DFT results

Calculations on CdZnSSe (Cm) (+3% equibiaxial strain in (010)) with Stillinger-Weber (force field) yield a mean atomic volume of 25 Å^3/atom. With PET-OMAD-S (machine-learned potential), we obtain for BaLaAl8 (Cmmm) a mean atomic volume of 22 Å^3/atom. With PET-OMAD-S (machine-learned potential), we obtain for Ti3AlC2 (P63/mmc) a mean atomic volume of 12 Å^3/atom. Calculations on rutile TiO2 (P42/mnm) (+0.75% biaxial strain in the (001) plane) with GFN1-xTB (tight binding) yield a mean atomic volume of 9 Å^3/atom. Measurements on unstrained TiO2 (P42/mnm) find a volume of 10.39 Å³/atom (300 K, diffraction). With r2SCAN meta-GGA, we obtain for In4Se3S (Pm-3m) (+3% uniaxial strain parallel to [111]) a mean atomic volume of 25 Å^3/atom. Calculations on NaCu4S3 (P4/mmm) with r2SCAN meta-GGA yield a mean atomic volume of 16 Å^3/atom. Calculations on α-NiS (P63/mmc) (started as P63mc) with DFT (PBE) yield a mean atomic volume of 13 Å^3/atom. In experiments on it, the volume is 13.71 Å³/atom (300 K, diffraction). With PET-OMat-S (machine-learned potential), we obtain for Ba4HfZrTi2O12 (I4/mmm) (+1% biaxial strain in the (001) plane) a mean atomic volume of 14 Å^3/atom. Calculations on cubic Y2O3 (Ia-3) (+2.4% equibiaxial strain in (001)) with r2SCAN meta-GGA yield a mean atomic volume of 15 Å^3/atom. Measurements on unstrained Y2O3 (Ia-3) find a volume of 15.07 Å³/atom (298 K, diffraction). Calculations on PbSi2 (P3m1) with DFT-LDA yield a mean atomic volume of 25 Å^3/atom. With DFT (PBE), we obtain for potarite (PdHg) (P4/mmm) a mean atomic volume of 18 Å^3/atom. As measured, it has a volume of 16.95 Å³/atom (diffraction). Calculations on MnGa2S4 (I-4) with PET-OMat-S (machine-learned potential) yield a mean atomic volume of 22 Å^3/atom. In the lab, MnGa2S4 (C2/c) shows a volume of 20.77 Å³/atom (diffraction).